Computed values

| Compound | Symmetry | Theory | Remark | Enthalpy of formation [eV/atom] | lab value |
|---|---|---|---|---|---|
| AlGa3O8Zn2 | R-3m | SevenNet-0 (machine-learned potential) | - | -2.0 | - |
| As4BeMgSn2 | I-42m | r2SCAN meta-GGA | - | -0.3 | - |
| Ba2CdH6 | Fm-3m | DFT-LDA | - | -0.5 | - |
| KMg4Sb3 | R-3m | HSE06 hybrid DFT | - | -0.6 | - |
| Al3Ni2Rh | P-3m1 | GGA-PBEsol | - | -0.8 | - |
| Mg2CdHg4S7 | R3m | r2SCAN meta-GGA | - | -0.7 | - |
| Hg3Se4Zn | R3m | HSE06 hybrid DFT | doubtful: it includes the strain energy of another functional's geometry | -0.4 | - |
| Au2Y | I4/mmm | GGA-PBEsol | - | -0.9 | formation enthalpy = -253.8 kJ/mol (high-temperature direct synthesis calorimetry) |
| Al3AsBPSb2 | Amm2 | PBEsol+D3(BJ)-ATM | - | 0.1 | - |
| In2Ga5P7 | R3m | TM | doubtful: it includes the strain energy of another functional's geometry | -0.3 | - |
| Ag2Cd2Cl3I3 | Cm | PBEsol+D3(BJ) | - | -0.7 | - |
| Cs2H2S | C2/c | r2SCAN meta-GGA | - | -0.8 | - |
| GeTa | I41md | TM | - | -0.1 | - |
| IrN2RhSr2 | Pmmm | MACE-MPA-0 (machine-learned potential) | - | -0.5 | - |
| Ag2O2Sr | P-3m1 | r2SCAN meta-GGA | doubtful | -1.2 | - |
| MoTe2 | P-6m2 | HSE06 hybrid DFT | doubtful: it includes the strain energy of another functional's geometry | -0.3 | MoTe2 (P21/m): formation enthalpy = -84 kJ/mol (powder, 298.15 K, quoted from O'Hare and Hope) |